[LDA] Hf2Al (I4/mmm): V/N = 19.2 Å^3/atom
[r2SCAN+rVV10] Mo2SSeTe2 (No. 160), biaxial ε∥ = +2.4%, (0001) plane: V/N = 22.8 Å^3/atom
[LDA] PdCaF6 (No. 148): V/N = 13.0 Å^3/atom; vs measured: volume = 14.18 Å³/atom (diffraction)
[AM05] Ti2Cr (Cmcm), at 8 GPa: V/N = 13.8 Å^3/atom
[PET-OMAD-S+D3(BJ) (machine-learned potential)] zinc-blende InSb (F-43m), +3% biaxial strain in the (001) plane: V/N = 34.0 Å^3/atom; vs measured: unstrained InSb (F-43m): volume = 33.85 Å³/atom (diffraction)
[HSE06] Nb2VC3 (No. 164): V/N = 10.3 Å^3/atom
[PBEsol] NdRh2Pt3 (Cmmm): V/N = 17.4 Å^3/atom
[PBEsol] Li3H2F (No. 164): V/N = 8.0 Å^3/atom